formula & space group & theory & volume per atom [Å^3/atom] & experimental value \\
\hline
ScNaSeS & R3m & r²SCAN & 21.5 & - \\
Ta$_{4}$GeB$_{3}$ & P6$_{3}$/mmc & r²SCAN & 13.4 & - \\
Ba3Sr3Ag2Zn & Amm2 & r²SCAN & 40.2 & - \\
SnAu$_{4}$Ge$_{2}$ & C2/m & r²SCAN & 20.7 & - \\
aluminum oxyfluoride (AlOF) & Pmmn & r2SCAN+rVV10 & 9.7 & - \\
SnZn$_{4}$Ca$_{5}$ & P4/mmm & r²SCAN & 25.1 & - \\
HfHo$_{2}$Rb$_{2}$S$_{6}$ & C2/m & r2SCAN+rVV10 & 27.5 & - \\
Bi$_{3}$CeTl$_{3}$Se$_{8}$ & R-3m & r2SCAN+rVV10 & 31.1 & - \\
BeNa$_{2}$GeS$_{4}$ & I-4 & r²SCAN & 20.7 & - \\
InRu$_{2}$Sc & Cm & r²SCAN & 16.6 & - \\
Pt$_{3}$TaY$_{2}$Si$_{4}$ & P-4m2 & r²SCAN & 17.6 & - \\
In3AlF6 & Immm & r²SCAN & 17.8 & - \\
Ra2PbO4 & I4/mmm & r²SCAN & 18.7 & - \\
Ca3Cu2Zn2P4 & P-3m1 & r²SCAN & 18.6 & volume 18.71 Å³/atom (diffraction) \\
Al$_{7}$Mo$_{4}$Ce$_{4}$C$_{3}$ & P-1 & r²SCAN & 17.3 & - \\
AgZrSi & P-6m2 & r²SCAN & 17.5 & - \\
Fe$_{3}$V$_{2}$Nb & P4/mmm & r²SCAN & 13.3 & - \\
La$_{4}$Sb$_{2}$AsTe & P2/m & r2SCAN+rVV10 & 33.1 & - \\
BaP$_{2}$TeS$_{8}$ & R-3 & r²SCAN & 23.7 & - \\
Eu3Ge5 & Cmcm & r²SCAN & 23.3 & - \\
Mn$_{4}$K$_{11}$O$_{16}$ & I-42m & r2SCAN+U & 17.4 & - \\
IrNi$_{2}$Ba & R-3m & r²SCAN & 20.7 & - \\
NpY$_{3}$Na$_{4}$Te$_{8}$ & R-3m & r2SCAN+rVV10 & 31.5 & - \\
BaK$_{2}$Br$_{6}$ & P-1 & r2SCAN+rVV10 & 33.8 & - \\